First-principles data

Formula	Symmetry	Case	Theory	Calculated electronic band gap [eV]	experiment
C₁₄H₁₂Cl₆Si₂	P1̄	at 1.5 GPa	DD-PBE0	6.48	-
SrCaS₂O₈	R3̄	-0.8% uniaxial strain along [0001]	MVS	7.44	-
Ti₃Pt₂NiSi₃ (titanium platinum nickel silicide)	Cm	-	SCAN+rVV10	1.17	-
Au₂CdSiSeTe₃	P1	-	hybrid DFT (HSE06)	1.19	-
LiTiPb₂O₆ (lithium titanium lead oxide)	R3	+3% uniaxial strain along [1-100]	hybrid DFT (HSE06)	0.00	-
intermetallic Ta₄VW	C2/m	+2.25% shear strain between [010] and [001]	DFT-LDA	0.00	-
PbZnTe₂ (lead zinc telluride)	R3̄m	-	DFT (PBEsol)	0.00	-
SiSeS	Pbcm	Pbcm order with 67% unlike pairs	DSH	4.30	-
Zr3O	P-31c	on the lattice of Ti3O	MS-B86bl	0.00	-
HfMn2As2	I4/mmm	+0.5% biaxial strain in the (110) plane	PBEsol+DMFT	0.00	-
sodium bismuth sulfide	R3̄m	-	HSE06@PBE	2.12	NaBiS2 (alloy, Fm-3m): band gap 1.4 eV (nanostructure, optical absorption)
silver aluminum sulfide	Pna2₁	-1.5% uniaxial strain along [001]	HSE12s	3.50	unstrained AgAlS2 (chalcopyrite, I-42d): band gap 3.13 eV